DFT results

| Compound | Space group | Case | Functional | Result | measured |
|---|---|---|---|---|---|
| MnCo | Pm-3m | - | PBEsol | average volume per atom 11.2 Å³/atom | - |
| InGaSbBi | R3m | under biaxial strain of +3% in the (10-10) plane, other dimensions fixed | PBEsol | density of states within about 0.2 eV of the Fermi energy 0.125 states/eV per atom; mean in-plane stress σ_∥ (positive = tensile) 2.508 GPa | - |
| CdZnTe2 | R3m | uniaxial [11-20] strain of +2% | PBE | avg. transverse strain ε_T -0.591 % | - |
| elpasolite Cs2LiYCl6 | - | uniaxial [001] strain of -2.4% | PET-OMat-S (machine-learned potential) | average volume per atom 29.8 Å³/atom | unstrained Cs2LiYCl6 (Fm-3m): volume 28.82 Å³/atom (diffraction) |